{"formula": "Cu2TiSe3", "sg": "C2/m, no. 12", "xc": "r²SCAN+rVV10", "bulk modulus [GPa]": 61}
{"formula": "(010)-oriented Cu7Ge surface", "sg": "P21/m, no. 11", "xc": "r²SCAN", "surface energy γ [J/m2]": 1.3}
{"formula": "MgCd2Se3", "sg": "Imm2", "case": "(100) surface", "xc": "r²SCAN", "surface energy γ [J/m2]": 0.4}
{"formula": "BaS2", "sg": "C2/c, no. 15", "xc": "evGW0", "calculated bandgap energy [eV]": 3.8, "experiment": "BaS2 (C2/c): band gap = 2.72 eV (nanostructure, diffuse reflectance)"}
{"formula": "InGa3N4", "sg": "Cm, no. 8", "xc": "r²SCAN+rVV10", "shear modulus μ [GPa]": 91, "Young's modulus [GPa]": 234}
{"formula": "orthorhombic MnAl6", "case": "face: (1 1 0)", "xc": "r²SCAN, with faces that a learned potential relaxed and DFT didn't", "formation energy of a 5 nm nanoparticle from MLIP-relaxed slabs (no DFT relaxation) [eV atom⁻¹]": 0.058}
{"formula": "(110)-oriented HoRh4Si2 surface", "sg": "Pnma, no. 62", "xc": "r²SCAN", "electron work function [eV]": 4.0}
{"formula": "Sn5O2(PO4)2", "sg": "P-1, no. 2", "xc": "r²SCAN", "magnetic moment per atom [μ_B/atom]": 0.0}